Q: What does r2SCAN+rVV10 give for SnSSe in Pmn21?
A: The calculated energy gap is 0.96 eV.
In the lab, SnSSe (alloy, P-3m1) shows a band gap of 1.59 eV (nanostructure, diffuse reflectance).

Task: estimate the SCAN+rVV10 result for LaMg2Si2 in I4/mmm.
Answer: electronic density of states near the Fermi level (within about 0.2 eV) 0.426 states/eV per atom

Task: estimate the GGA-PBEsol result for LaPdGe2Si in I4mm.
Answer: electronic density of states near the Fermi level (within about 0.2 eV) 0.263 states/eV per atom, Hill shear modulus 47.30 GPa, E_Hill 123.5 GPa, elastic constant C11 162.7 GPa, elastic constant C12 77.36 GPa and elastic constant C13 80.89 GPa

Task: estimate the HSE result for Sr2CuZnO4 in P4/mmm.
Answer: electronic density of states near the Fermi level (within about 0.2 eV) 0.068 states/eV per atom

Task: estimate the r²SCAN result for K2ZnPbO4 in P2/m (on the lattice of K2CdPbO4).
Answer: wavenumber of the lowest-lying optical phonon at the Brillouin zone centre (negative if imaginary) 38.15 cm⁻¹

Q: What does MACE-MPA-0 (machine-learned potential) give for Tl6AsPO8 in P3?
A: The v_t (polycrystal) is 0.906 km s⁻¹ and the Debye temperature from elastic wave velocities is 104.3 K.

Q: What does vdW-DF2 give for SrPdRuGe2 in F222?
A: The electronic density of states near the Fermi level (within about 0.4 eV) is 0.492 states/eV per atom.

Q: What does HISS give for FeRuRhGe in F-43m?
A: The calculated energy gap is 0.00 eV.

Task: estimate the GGA-PBEsol result for In2SnS in R-3m.
Answer: bulk modulus K 51 GPa

Task: estimate the r2SCAN+SOC result for Ag2CdSnTe4 in I-42m.
Answer: formation energy from the elements -0.26 eV/atom

Task: estimate the r²SCAN result for AlB3P2Sb2 in Cmm2 (at 12 GPa).
Answer: wavenumber of the lowest-lying optical phonon at the Brillouin zone centre (negative if imaginary) 100.1 cm⁻¹

Q: What does LDA give for Y5AlSb6 in R3 (remark: doubtful: it includes the strain energy of another functional's geometry)?
A: The formation energy from the elements is -0.70 eV/atom.

Q: What does MACE-MPA-0 (machine-learned potential) give for AlB2-type chromium diboride?
A: The maximum phonon frequency at Γ (simulation cell) is 923.1 cm⁻¹.

Q: What does PBEsol+D3(BJ) give for orthorhombic beryllium silicon nitride (remark: doubtful: it includes the strain energy of another functional's geometry)?
A: The formation energy from the elements is -1.38 eV/atom.

Task: estimate the PET-OMat-S (machine-learned potential) result for NiPd3In2 in P-3m1 (remark: without LO-TO splitting).
Answer: highest-frequency Γ mode without LO–TO splitting 186 cm⁻¹

Task: estimate the GW (G0W0 from HSE06) result for C40 CrSi2 in P6222 (+3% uniaxial strain along [11-20]).
Answer: calculated E_g (direct) 0.981 eV
In the lab, unstrained CrSi2 (P6222) shows a smallest direct gap of 0.67 eV (optical absorption).

Q: What does GGA-PBEsol give for MgCdSi2Sb2P2 in C2?
A: The longitudinal sound velocity v_l (polycrystalline) is 4.752 km s⁻¹, the v_t (polycrystal) is 2.529 km s⁻¹ and the Debye temperature from elastic wave velocities is 288.4 K.

Task: estimate the PBEsol+DMFT result for Nb3Se in Pm-3n.
Answer: highest long-lived on-site d-electron moment in the paramagnetic (PM) phase 0.068 μ_B, maximum instantaneous local moment of a d shell 1.720 μ_B and m*/m_band 1.083

Q: What does r²SCAN give for PtNiCuAl3 in P3m1 (+1.2% uniaxial strain along [1-100])?
A: The cell volume per atom is 13.1 Å³ per atom.

Task: estimate the GGA-PBEsol result for Ag3AuTe2 in R32 (remark: doubtful).
Answer: electron band mass 0.25 m_e

Task: estimate the r2SCAN+SOC result for MgCuAl in P-62m.
Answer: cell volume per atom 16.1 Å³ per atom

Q: What does r²SCAN give for ordered IrAl0.5Ga0.5 in Fm-3m (on the lattice of Ir2ZnGa)?
A: The electron-phonon mass enhancement parameter λ is 0.168 and the electron mean free path (EMFP) at 300 K is 43.17 nm.

Task: estimate the GGA-PBEsol result for Sr2HfO4 in Pbam (-1.5% biaxial strain in the (001) plane) (remark: without LO-TO splitting).
Answer: highest-frequency Γ mode without LO–TO splitting 645 cm⁻¹

Task: estimate the AM05 result for Rb2IBrF2 in Cmcm.
Answer: electron band mass 0.90 m_e

Q: What does r²SCAN give for Cd3Hg2S4Te in Imm2 (-1.5% biaxial strain in the (100) plane)?
A: The lattice parameter a is 4.224 Å, the b-axis length is 4.357 Å, the c-axis length is 29.32 Å, the theoretical density is 6.119 g/cm³, the mean nearest-neighbour distance is 2.576 Å and the smallest first-neighbour distance of mercury is 2.565 Å.

Q: What does GGA-PBEsol give for Zn4InGaO7 in P63/mmc (+3% uniaxial strain along [1-100])?
A: The calculated E_g (direct) is 0.919 eV.

Q: What does r2SCAN+D3(BJ) give for GeTiO4 in Cc?
A: The wavenumber of the lowest-lying optical phonon at the Brillouin zone centre (negative if imaginary) is 29.31 cm⁻¹, the average high-frequency dielectric constant is 2.772 and the directionally averaged long-wavelength refractive index is 1.665.

Q: What does GGA-PBEsol give for In4Al3P6Sb in Cm?
A: The bulk modulus K is 70 GPa.

Q: What does SG4 give for SnGeO4 in I-4m2 (-2.4% biaxial strain in the (001) plane)?
A: The E_strain is 11.18 meV per atom and the mean in-plane stress σ_∥ (positive = tensile) is -5.990 GPa.

Task: estimate the r²SCAN result for Cd4Hg2STe5 in P3m1 (+2% biaxial strain in the (0001) plane, other dimensions held) (remark: doubtful: the gap is so narrow that the bands may be crossed or inverted).
Answer: calculated energy gap 0.09 eV

Q: What does N12 give for BeCdO2 in Pmn21?
A: The calculated E_g (direct) is 1.417 eV.

Q: What does MACE-MPA-0+D3(BJ) (machine-learned potential) give for B1 zinc(II) oxide (+3.6% shear strain between [110] and [001])?
A: The E_strain is 3.595 meV per atom and the shear stress is 3.202 GPa.